Calculated properties

LDA predicts that Al5GaAs2Sb4 (No. 5) has a formation energy of -0.22 eV/atom.
PBEsol gives In2S2Se (No. 5) (remark: doubtful: it includes the strain energy of another functional's geometry) a formation energy of -0.52 eV/atom.
r2SCAN+rVV10 gives SnGeSbGaTe5 (No. 156) (remark: doubtful: it includes the strain energy of another functional's geometry) a formation energy of -0.13 eV/atom.
SevenNet-l3i5+D3(BJ) (machine-learned potential) predicts that a sheet of MoSSe (P63mc) (1 layer) has a formation energy of -0.74 eV/atom.
MACE-MPA-0+D3(BJ) (machine-learned potential) gives MoSe2 (No. 11) a formation energy of -0.60 eV/atom. Measurements on MoSe2 (P63/mmc) find a formation enthalpy of -234.2 kJ/mol (powder, 298.15 K, fluorine-combustion calorimetry).
r2SCAN predicts that LaSi2NbO8 (I-4m2) has a formation energy of -3.07 eV/atom.
r2SCAN gives Mg2SnGeO6 (No. 146) (remark: doubtful: it includes the strain energy of another functional's geometry) a formation energy of -2.35 eV/atom.
PBEsol predicts that LaSiGeTaO8 (No. 119) has a formation energy of -2.59 eV/atom.